Calculated properties

| Compound | Symmetry | System | Theory | Remark | Theoretical E_gap [eV] | experiment |
|---|---|---|---|---|---|---|
| antimony selenoiodide | Pnma | geometry optimized at the r²SCAN+rVV10 level | B3LYP | - | 2.4 | optical gap 1.63 eV (optical absorption) |
| wurtzite BeO | P63mc | on the r2SCAN structure | G₀W₀@r2SCAN | - | 11.2 | band gap 10.4 eV |
| orpiment (arsenic(III) sulfide) | - | geometry optimized at the r²SCAN+rVV10 level | HSE06 | it relaxed far from the starting structure | 2.7 | band gap 2.5 eV (monoclinic) |
| A15 trichromium silicide | - | - | AM05 | - | 0.0 | band gap 0 eV (A15, metallic, no gap) |
| zinc germanate | R-3 | - | HSE06 | - | 4.0 | band gap 4.9 eV (300 K) |
| CaB6 | Pm-3m | - | optB86b-vdW | - | 0.0 | band gap 1.15 eV (cubic hexaboride, single crystal, ARPES combined with RIXS and x-ray absorption) |
| La₃LuSe₆ | Pnnm | geometry optimized at the r²SCAN+rVV10 level | PBE0 | - | 1.7 | band gap 1.26 eV (powder, diffuse reflectance) |